Calculated properties

We ran GGA-PBEsol on CaPbF<sub>6</sub> (calcium hexafluoroplumbate(IV)) [Fm-3m, no. 225] (pressure: 6 GPa) and found that its volume per atom is 18.3 A^3/atom.
When Y2Te3 [Fddd] is calculated with GGA-PBEsol (remark: without LO-TO splitting), the top zone-centre optical mode is 187 1/cm.
We ran r2SCAN+SOC on ordered Cd<sub>0.25</sub>Mg<sub>0.75</sub>Se<sub>0.25</sub>Te<sub>0.75</sub> [Amm2, no. 38] and found that its formation enthalpy is -0.99 eV per atom.
We ran GGA-PBEsol on anatase-type zirconium oxide (+2.4% biaxial strain parallel to (110)) (remark: doubtful: two programs disagree under PBEsol) and found that its κ<sub>L</sub> along the c axis at 300 K is 7.628 W/m·K. Measurements on unstrained ZrO2 (phase not stated) find a thermal conductivity of 2 W/(m K) (273 to 1473 K).
When pyrite-type SnN<sub>2</sub> is calculated with HSE12s, the calculated band gap is 2.49 eV.
We ran r2SCAN meta-GGA on AuAsO<sub>2</sub> [P2<sub>1</sub>/m, no. 11] (remark: doubtful: this method may have relaxed the cell to another structure than the given one; without LO-TO splitting) and found that its top zone-centre optical mode is 741 1/cm.
We ran GAM on KO<sub>2</sub>Cl [C2/c, no. 15] and found that its average electronic part of the relative permittivity is 2.284 and its mean long-wavelength refractive index is 1.511.
When AlIn<sub>4</sub>N<sub>3</sub>Sb<sub>2</sub> [Cm, no. 8] is calculated with HSE06 hybrid DFT (remark: doubtful: it includes the strain energy of another functional's geometry), the formation enthalpy is 0.02 eV per atom.
When Sn<sub>2</sub>Zr<sub>6</sub>O [Fm-3m, no. 225] is calculated with GGA-PBEsol, the volume per atom is 19.5 A^3/atom.
When P<sub>2</sub>Te<sub>2</sub>O<sub>7</sub> [C2/m, no. 12] is calculated with HSE06 hybrid DFT, the crystallographic density D<sub>x</sub> is 3.903 g/cc, the nearest-neighbor distance averaged over all atoms is 1.812 Å, the unit cell dimension a is 8.002 Å, the b-axis lattice constant is 7.487 Å, the c-axis lattice parameter is 6.641 Å and the β angle of the conventional unit cell is 113.4 deg.
When Ba9TeSe2 [C2/m] is calculated with GGA-PBEsol, the bulk modulus is 13 GPa.
We ran r2SCAN meta-GGA on ordered In<sub>1.5</sub>Al<sub>1.5</sub>NAs<sub>2</sub> [P3m1, no. 156] and found that its lowest optical-branch frequency at the BZ center (negative for an imaginary mode) is -63.27 1/cm.
When Pd<sub>9</sub>VTa<sub>2</sub> [P-3m1, no. 164] is calculated with GGA-PBEsol, the density of states within about 0.4 eV of the Fermi energy is 0.889 states/eV per atom, the spin polarisation in the vicinity of the Fermi level is 44.50 %, the Voigt–Reuss–Hill shear modulus is 93.65 GPa, the Hill-averaged Young's modulus is 246.3 GPa, the maximum phonon frequency at Γ (simulation cell) is 221.3 1/cm and the maximum atom-resolved spin moment is 2.274 μ_B.
We ran PET-OMAD-S (machine-learned potential) on HfRuIrAl [F-43m] and found that its volume per atom is 15.0 A^3/atom.
We ran HSE06 hybrid DFT on InCu<sub>2</sub>Au [P4/mmm, no. 123] and found that its density of states within about 0.2 eV of the Fermi energy is 0.221 states/eV per atom and its mean Fermi speed is 13.98 10⁵ m/s.
We ran r2SCAN meta-GGA on half-Heusler lithium zinc arsenide and found that its volume per atom is 17.2 A^3/atom.
We ran rVV10 on ordered Zr<sub>0.5</sub>Ti<sub>0.5</sub>SeTe [P3m1, no. 156] (uniaxial strain ε = +0.5% along [11-20]) and found that its density of states within about 0.2 eV of the Fermi energy is 0.366 states/eV per atom, its strain energy is 0.139 meV/atom and its σ (uniaxial, tension positive) is 0.331 GPa.
When ordered Sn<sub>0.5</sub>Ge<sub>0.25</sub>Si<sub>0.25</sub>O<sub>2</sub> [Imm2, no. 44] is calculated with GW (G0W0@r2SCAN), the calculated direct gap E<sub>g</sub>,dir is 4.019 eV.
We ran GGA-PBEsol on Al<sub>2</sub>AgZn<sub>3</sub> [Pm, no. 6] (remark: doubtful: the cell and its end members may not have kept one structure) and found that its excess enthalpy over a mechanical mixture of Cmcm Ag<sub>2</sub>Al and Cmcm Zn<sub>2</sub>Al is 0.499 meV/atom.
We ran GGA-PBEsol on InAgAt<sub>4</sub> [I-4, no. 82] (remark: doubtful) and found that its average electronic part of the relative permittivity is 6.445 and its mean long-wavelength refractive index is 2.539.
We ran GGA-PBEsol on B8 magnesium telluride and found that its energy relative to zinc blende is -21.34 meV/atom.
We ran HISS on ScZrSi<sub>2</sub>Bi<sub>2</sub> [P4mm, no. 99] (remark: without LO-TO splitting) and found that its top zone-centre optical mode is 327 1/cm.
We ran PBEsol+SOC on PbGeSe<sub>2</sub> [P4/nmm, no. 129] (remark: doubtful: it includes the strain energy of another functional's geometry) and found that its formation enthalpy is -0.30 eV per atom.
When Ta2NbPt [Fm-3m] is calculated with DFT-LDA, the volume per atom is 16.5 A^3/atom.
We ran HSE06 hybrid DFT on AuKTe [P6<sub>3</sub>/mmc, no. 194] and found that its volume per atom is 31.7 A^3/atom. In experiments on it, the volume is 30.36 Å³/atom (diffraction).
When chalcopyrite Ga<sub>0.5</sub>Al<sub>0.5</sub>N (-2.25% biaxial strain parallel to (001)) is calculated with r2SCAN meta-GGA, the unit cell dimension a is 4.334 Å, the c-axis lattice parameter is 9.080 Å, the crystallographic density D<sub>x</sub> is 4.856 g/cc, the nearest-neighbor distance averaged over all atoms is 1.891 Å, the shortest N–neighbor distance in the first coordination shell is 1.874 Å and the distance from nitrogen to the furthest atom in its first coordination sphere is 1.941 Å.
We ran GGA-PBEsol on SnGa<sub>2</sub>PdCa [I4mm, no. 107] (in the unit cell of CaPdGa<sub>2</sub>Ge) and found that its nearest-neighbor distance averaged over all atoms is 2.599 Å and its average nearest-neighbor distance at the 5-coordinate Sn site is 2.663 Å.
When ordered Cs<sub>0.5</sub>Na<sub>0.5</sub>MgAs<sub>0.75</sub>P<sub>0.25</sub> [I4mm, no. 107] (pressure: 8 GPa) is calculated with r2SCAN meta-GGA (remark: without LO-TO splitting), the top zone-centre optical mode is 398 1/cm.
We ran MACE-MPA-0 (machine-learned potential) on AlTlPAs [P3m1, no. 156] and found that its formation enthalpy is -0.14 eV per atom.
When ordered Cs<sub>1.5</sub>Rb<sub>0.5</sub>PdTe<sub>2</sub> [C2, no. 5] is calculated with HSE06 hybrid DFT, the calculated direct gap E<sub>g</sub>,dir is 1.571 eV.
We ran SG4 on BC8 elemental silicon (uniaxial strain ε = +1.5% along [001]) (remark: doubtful: differences from other cells or methods may come from unequal k-meshes, smearings or other settings; without LO-TO splitting) and found that its top zone-centre optical mode is 471 1/cm. When unstrained Si (Fd-3m) is measured, the highest zone-centre phonon is 520 cm⁻¹ (Raman scattering).
When Zr3TeSe2 [R32] is calculated with GGA-PBEsol, the volume per atom is 20.8 A^3/atom.